cubic antiperovskite Sr<sub>3</sub>SiO by DFT-r2SCAN → volume per atom 25.6 Å3/atom [lab value: Sr3SiO (Pnma): volume 25.54 Å³/atom (diffraction)]
PtCu<sub>3</sub> in Pmm2 by TASK → reflectance R at λ = 589 nm 61.43 %, index of refraction at 589 nm 2.499, extinction coefficient κ (λ = 589 nm) 3.698, index of refraction at 193 nm 1.385, extinction coefficient κ (λ = 193 nm) 1.696
CaZn2O3 in Immm, on the lattice of SrZn2O3 by DFT-HSE06 → theoretical band gap E<sub>g</sub> 2.65 eV
Pt3Ag7 in C2/m, +1.5% biaxial strain in the (001) plane by DFT-HSE06 → DOS within ~0.2 eV of E<sub>F</sub> 0.232 states/eV per atom
LaY<sub>2</sub>RhPd<sub>2</sub>Al<sub>3</sub> in Amm2 by DFT-PBEsol → DOS within ~0.2 eV of E<sub>F</sub> 0.688 states/eV per atom
CsLiZrF<sub>6</sub> in P312 by DFT (LDA) → theoretical band gap E<sub>g</sub> 6.94 eV
CdHf<sub>2</sub>Mo in P4/mmm by DFT-r2SCAN (remark: doubtful) → volume per atom 19.8 Å3/atom
Au<sub>2</sub>MgSiS<sub>3</sub>Se in Cm by WC → theoretical direct band gap 1.568 eV